Simulation summary

## CdHgZnSe3 in Imm2, no. 44
SevenNet-l3i5 (machine-learned potential) results
polycrystalline shear modulus in the Voigt-Reuss-Hill approximation: 15.49 GPa
aggregate Young's modulus Y (VRH): 41.92 GPa
νH: 0.353
speed of sound (longitudinal, polycrystalline): 3.350 km s⁻¹
transverse wave speed cT in a polycrystalline solid: 1.597 km s⁻¹
θD from elastic constants: 176.1 K

## chromium disilicide (CrSi2) in Fm-3m, no. 225
MACE-MPA-0 (machine-learned potential) results
remark: without LO-TO splitting
highest-frequency Γ mode without LO–TO splitting: 322 cm^-1
measured: CrSi2 (P6222): highest zone-centre phonon 456 cm⁻¹ (the highest Raman-active mode, at 295 K, by Raman spectroscopy, on a single crystal)

## K2MnO2 in Ibam, no. 72
r2SCAN results
calculated k-mesh bandgap (can be wider than the actual bandgap, values under 0.1 eV given as 0): 1.28 eV

## SnPS3, 2D sheet
HSE06@PBE results
ionization potential (IP): 6.25 eV

## CuZnS2 in P-4m2, no. 115, biaxial ε∥ = +2%, (110) plane
PBE results
lattice parameter along the a axis: 3.719 angstrom
lattice parameter c: 5.551 angstrom
volumetric mass density: 4.181 g/cm³
average nearest-neighbour interatomic distance: 2.307 angstrom
shortest Cu–X distance (X in the first shell): 2.294 angstrom
longest Cu–neighbour distance in the first coordination sphere: 2.294 angstrom

## ZrBeSi in P63/mmc, no. 194, biaxial ε∥ = -3%, (11-20) plane
SCAN results
softest optical mode frequency at q = 0 (negative if unstable): 190.4 cm^-1

## GaB5N6 in P-62m, -0.8% biaxial strain in the (11-20) plane
rev-vdW-DF2 results
calculated energy band gap: 3.83 eV

## WSSe, sheet, +2% biaxial strain in its plane
PET-OMat-S (machine-learned potential) results
softest optical mode frequency at q = 0 (negative if unstable): 194.3 cm^-1

## As2SeTe2, 2D sheet, at the lattice parameters of Sb2SeTe2
HSEsol results
calculated lowest direct bandgap: 1.271 eV

## GeC5 in P3m1, no. 156, ε_biax = +2.4% in the (0001) plane, all other strains zero
r2SCAN results
electron band mass: 0.42 m_0

## Ga2AlP2Sb in P3m1
r2SCAN results
compression modulus: 74 GPa

## SrCu2Sb2 in P4/nmm, +1% biaxial strain in the (001) plane, other dimensions held
r2SCAN results
average nearest-neighbour interatomic distance: 2.802 angstrom
shortest Sr–X distance (X in the first shell): 3.440 angstrom
longest Sr–neighbour distance in the first coordination sphere: 3.944 angstrom